C6H8O3 (P21/c): calculated and measured properties

Volume. Calculations give 8.14 Å³/atom with r2SCAN+rVV10. Experiment gives 8.67 Å³/atom (100 K, diffraction).